| Formula | Space group | Case | Functional | V/N [Å3/atom] | experimental value |
|---|---|---|---|---|---|
| Li7NbO6 | R3 | +1% biaxial strain parallel to (0001) | PET-OMat-S (machine-learned potential) | 9.6 | - |
| rutile MgF2 | P42/mnm | pressurized to 10 GPa | r2SCAN meta-GGA | 9.9 | MgF2 (P42/mnm) at ambient pressure: volume 10.87 Å³/atom (diffraction) |
| NaAuBr2 | R-3m | - | PET-OMat-S (machine-learned potential) | 26.2 | - |
| Ge3Si3N8 | R3 | +0.75% biaxial strain in the (0001) plane | PET-OMat-S (machine-learned potential) | 10.8 | - |